formula & space group & system & theory & remark & ionisation energy [eV] & measured \\
\hline
alpha-Ga2O3 & R-3c & (0001) surface, 9.1 Å film & HSE06@PBE & - & 8.20 & - \\
orthorhombic SnSi$_{2}$C$_{3}$ & Imm2, no. 44 & (100) face, 9.7 Å thin film & HSE06@PBE & - & 5.65 & - \\
rhombohedral Pb$_{4}$S$_{2}$SeTe & R3m, no. 160 & (11$\bar{2}$0) face, 6.6 Å thin film & DFT (PBE) & - & 4.62 & - \\
trigonal cesium potassium bromide CsKBr$_{2}$ & P$\bar{3}$m1, no. 164 & (11$\bar{2}$0) face, 7.1 Å thin film & PBE+D3(BJ) & - & 5.41 & - \\
rhombohedral sodium lutetium sulfide & R$\bar{3}$m, no. 166 & (11$\bar{2}$0) face, 7.7 Å thin film & HSE06@PBE & - & 5.81 & - \\
Bi2Te3 & R-3m & sheet, 2 layers & HSE06@PBE & - & 5.06 & Bi2Te3 (R-3m): ionisation energy = 5.3 eV (photoemission threshold) \\
rhombohedral aluminum oxide & R3m, no. 160 & (11$\bar{2}$0) face, 6.0 Å thin film & DFT (PBEsol) & - & 6.72 & - \\
cubic aluminum antimonide & F$\bar{4}$3m, no. 216 & (110) face, 10.9 Å thin film & TPSS & - & 4.88 & ionisation energy = 5.22 eV ((110) face) \\
baddeleyite (zirconium dioxide) & - & (010) face, 7.8 Å thin film & HSE06 hybrid DFT & doubtful: the cell's symmetry or starting geometry may have kept it from a lower structure & 4.56 & - \\
Mg$_{2}$BrCl$_{3}$ & - & ultrathin sheet & r2SCAN meta-GGA & - & 6.99 & - \\
monoclinic silicon phosphide & C2/m, no. 12 & ultrathin sheet, layer count 2 & HSE06@PBE & - & 5.67 & - \\
InGaNAs & P3m1 & (11-20) surface, 7.5 Å film & optB86b-vdW & - & 5.20 & - \\
diamond cubic Si & Fd-3m & (111) surface, 15.7 Å film, hydrogen-capped & r2SCAN meta-GGA & - & 4.88 & - \\
CaH$_{4}$CdO$_{4}$ & - & neutral H vacancy defect (site 2 of 2) in a sheet, 20 atoms/cell & HSE06@PBE & doubtful & 5.68 & - \\
orthorhombic GeSc$_{2}$Se$_{2}$Te$_{2}$ & Imm2, no. 44 & (100) face, 8.5 Å thin film & DFT (PBE) & - & 4.63 & - \\
beta-silicon nitride & - & (0001) face, 7.3 Å thin film & AM05 & - & 5.64 & - \\